Calculated properties

TiSi (titanium monosilicide), (010) surface slab, approx. thickness 8 Å, Zr instead of the outermost Ti / DFT (PBE) / electron work function: 3.30 eV
Ta<sub>2</sub>WRu(110) surface (P4/mmm, tetragonal), 6.7 Å thick film / WC / electron work function: 4.46 eV
MnP-type chromium phosphide(001) surface (Pnma, orthorhombic), 11.9 Å thick film / DFT (PBE) (remark: doubtful) / electron work function: 4.86 eV
Na4IrO4 (I4/m), (001) surface, 4.7 Å film / PW91 / electron work function: 2.90 eV
GaSe (P63/mmc), (11-20) surface, 9.6 Å film / DFT (PBEsol) / electron work function: 5.08 eV [expt.: GaSe (P-6m2): work function = 5.2 eV (ultraviolet photoemission in ultrahigh vacuum)]
Ni<sub>3</sub>Sn<sub>2</sub>Sb<sub>2</sub>(001) surface (C2/m, monoclinic), 15.1 Å thick film / DFT (r2SCAN) / electron work function: 4.24 eV
ZrSeTe (P3m1, trigonal), nanosheet, 2 ML / PBE+D3(BJ) (remark: doubtful) / electron work function: 4.89 eV
ScIr3, (111) film, about 9 Å thick / DFT (r2SCAN) / electron work function: 4.52 eV
Ti<sub>4</sub>AgCu(110) surface (P4/mmm, tetragonal), 8.2 Å thick film / DFT (PBEsol) / electron work function: 3.97 eV
ZrGa2-type TiAl<sub>2</sub>(100) surface, 5.9 Å thick film / RPBE / electron work function: 4.09 eV
Ta (tantalum), (110) surface slab, approx. thickness 9 Å, Ti instead of the outermost Ta / DFT (PBE) / electron work function: 3.98 eV
Zn<sub>2</sub>C(001) surface (P4<sub>2</sub>/mnm, tetragonal), 8.2 Å thick film / DFT (r2SCAN) / electron work function: 4.56 eV
TiNbO4 (Cmmm), (010) surface, 6.8 Å film / DFT (PBEsol) / electron work function: 4.26 eV
GaAl<sub>5</sub>(100) surface (C2/m, monoclinic), 6.0 Å thick film / DFT (PBE) / electron work function: 4.63 eV
ordered Mg<sub>0.75</sub>Cd<sub>0.25</sub>(111) surface (Pm-3m, cubic), 12.5 Å thick film / DFT (LDA) / electron work function: 4.03 eV
Ag<sub>2</sub>InSn, (010) surface slab, around 10 Å in thickness, indices relative to the ordered structure's axes, outermost In exchanged for Au / DFT (PBEsol) / electron work function: 4.44 eV